First-principles data

Task: estimate the PBE result for TiSnZr$_{2}$O$_{8}$ (I-42m).
Answer: cell volume per atom 11.4 Å^3/atom

Task: estimate the PBE result for iodine (Fmmm) (at 2 GPa).
Answer: mean density of states in a window of roughly ±0.4 eV centred on E$_{F}$ 0.515 states/eV per atom

Task: estimate the PBE result for HfSnTe2Se2 (C2, No. 5) (uniaxially strained by +1.5% along [100]) (remark: doubtful).
Answer: hole effective mass m$_{h}$* harmonically averaged over directions 0.935 m_0

Q: What does r2SCAN give for CuCoSi$_{2}$ (Pmn2$_{1}$) (remark: doubtful: it includes the strain energy of another functional's geometry)?
A: The enthalpy of formation is -0.11 eV/atom.

Task: estimate the MACE-MPA-0 (machine-learned potential) result for Ir$_{5}$La (P6/mmm).
Answer: cell volume per atom 18.2 Å^3/atom
Experimentally, it has a volume of 17.63 Å³/atom (diffraction).

Q: What does LDA give for Mo$_{2}$Ti$_{5}$C$_{3}$N$_{4}$ (Cm) (+3% biaxial strain in the (001) plane)?
A: The mean density of states in a window of roughly ±0.4 eV centred on E$_{F}$ is 0.443 states/eV per atom.

Q: What does PBE give for Ga2AlInO6 (R3)?
A: The cell length a is 5.143 Å, the c-axis length is 13.65 Å, the crystal density is 6.009 g/cm3, the mean NN distance is 1.953 Å, the minimum first-shell distance around Ga is 1.949 Å and the maximum distance from Ga to its first-shell neighbors is 2.129 Å.

Q: What does SCAN give for dicobalt germanide (Pnma) (+2% biaxial strain in the (010) plane)?
A: The mean density of states in a window of roughly ±0.4 eV centred on E$_{F}$ is 0.678 states/eV per atom, the spin polarization near E$_{F}$ is -39.59 % and the highest spin magnetic moment among all atomic sites is 1.158 μ_B.

Q: What does r2SCAN give for Al$_{2}$BP$_{3}$ (I-4m2)?
A: The theoretical E$_{gap}$ is 1.10 eV.

Q: What does PBE give for CuPt-ordered Ga2AsSb (R3m)?
A: The crystal density is 5.183 g/cm3, the mean NN distance is 2.544 Å, the cell length a is 4.238 Å, the c-axis length is 20.77 Å and the average Ga-site bond length (4 nearest neighbors) is 2.597 Å.

Q: What does PBE+D4 give for ordered Ga$_{0.75}$Al$_{0.25}$N (R-3m) (+1.5% biaxial strain in the (0001) plane, other dimensions held)?
A: The theoretical E$_{gap}$ is 0.84 eV.
Measurements on Ga0.75Al0.25N (alloy, P63mc) find a band gap of 3.95 eV (film, 106 nm, 300 K, spectroscopic ellipsometry).

Task: estimate the LDA result for cubic STO (+1% biaxial strain in the (001) plane).
Answer: crystal density 5.216 g/cm3, mean NN distance 2.095 Å, minimum first-shell distance around O 1.920 Å, maximum distance from O to its first-shell neighbors 1.950 Å and ε$_{⊥}$ (normal to the (001) plane) -0.556 %
In experiments on unstrained SrTiO3 (Pm-3m), the density is 5.11 g/cm³ (theoretical full density).

Q: What does PBEsol give for GeTiO$_{4}$ (P6$_{3}$mc) (remark: doubtful)?
A: The electron effective mass m* is 5.09 m_0.

Task: estimate the LDA result for AlIn$_{6}$P$_{7}$ (I-4m2) (+4.5% biaxial strain in the (001) plane).
Answer: theoretical E$_{gap}$ 0.51 eV

Q: What does LDA give for SnAgCu$_{2}$ (Fm-3m)?
A: The mean density of states in a window of roughly ±0.2 eV centred on E$_{F}$ is 0.208 states/eV per atom and the Fermi-surface average of v$_{F}$ is 12.67 10⁵ m/s.

Q: What does PBE give for rock-salt titanium nitride?
A: The mean density of states in a window of roughly ±0.4 eV centred on E$_{F}$ is 0.404 states/eV per atom.

Q: What does PBE give for vanadium(V) oxide (I4/mmm) (at 2.5 GPa)?
A: The cell volume per atom is 15.3 Å^3/atom.
Experimentally, V2O5 (Pmmn) at ambient pressure has a volume of 12.80 Å³/atom (292 K, diffraction).

Task: estimate the TPSS result for Ru$_{3}$ZrSi$_{2}$Ge$_{2}$ (Pm).
Answer: mean density of states in a window of roughly ±0.2 eV centred on E$_{F}$ 0.458 states/eV per atom

Task: estimate the PET-MAD-S 1.6 (machine-learned potential) result for Nb$_{3}$Te$_{4}$ (P6$_{3}$/m).
Answer: elastic stiffness constant C$_{44}$ 54.67 GPa, isotropic Poisson ratio (VRH) 0.263, longitudinal acoustic velocity (polycrystalline average) 3.653 km/s, polycrystalline transverse sound velocity 2.071 km/s and θ$_{D}$ from elastic constants 230.0 K

Task: estimate the revPBE result for ordered Y$_{3}$Sc$_{0.5}$Al$_{0.5}$N$_{4}$ (C2/m) (remark: doubtful: the gap is so narrow that the bands may be inverted).
Answer: hole effective mass m$_{h}$* harmonically averaged over directions 0.397 m_0

Q: What does SevenNet-l3i5 (machine-learned potential) give for nickel monosilicide (P6$_{3}$/mmc)?
A: The cell volume per atom is 12.6 Å^3/atom.
When NiSi (Pnma) is measured, the volume is 12.15 Å³/atom (diffraction).

Q: What does PBEsol give for NbTaCN (P4/mmm)?
A: The mean density of states in a window of roughly ±0.2 eV centred on E$_{F}$ is 0.387 states/eV per atom and the Fermi-surface average of v$_{F}$ is 8.744 10⁵ m/s.

Task: estimate the PBEsol result for AuInO (P-42m) (at 6 GPa).
Answer: theoretical E$_{gap}$ 0.00 eV

Q: What does r2SCAN give for cobalt aluminide (Pm-3m) (on the lattice of RuAl)?
A: The mean density of states in a window of roughly ±0.2 eV centred on E$_{F}$ is 0.566 states/eV per atom, the Fermi-surface average of v$_{F}$ is 4.180 10⁵ m/s, the spin polarization near E$_{F}$ is 29.92 %, the shear modulus (VRH average) is 55.50 GPa, the isotropic Young's modulus in the Voigt–Reuss–Hill (VRH) scheme is 129.4 GPa and the elastic stiffness constant C$_{11}$ is 98.15 GPa.
Experimentally, unstrained CoAl (B2, Pm-3m) has a Young's modulus of 294 GPa.

Q: What does PBE give for Cr$_{2}$TaTiN$_{4}$ (P2/m) (at 2.5 GPa)?
A: The net spin moment is 0.45 μB per atom.

Q: What does PBE+SOC give for AlSn$_{3}$ (P4/mmm) (remark: doubtful)?
A: The Fermi-surface average of v$_{F}$ is 10.45 10⁵ m/s.

Task: estimate the PBEsol result for Co2ZrSi2 (I4/mmm).
Answer: enthalpy of formation -0.89 eV/atom

Q: What does GLLB-SC give for AlInZnO$_{4}$ (Imma) (+3.38% shear strain between [100] and [001])?
A: The theoretical minimum direct band gap is 4.218 eV.

Task: estimate the PBE0 result for Y3AlN4 (P-43m).
Answer: theoretical minimum direct band gap 2.420 eV

Task: estimate the PBE result for MoTiN$_{2}$ (P-3m1).
Answer: enthalpy of formation -0.99 eV/atom

Q: What does PBEsol give for tantalum (Im-3m)?
A: The cell volume per atom is 17.7 Å^3/atom.
In experiments on it, the volume is 18.06 Å³/atom (diffraction).

Task: estimate the PBE result for ordered Si$_{0.5}$Sn$_{0.5}$ (P3m1) (-1% biaxial strain in the (0001) plane).
Answer: cell volume per atom 27.4 Å^3/atom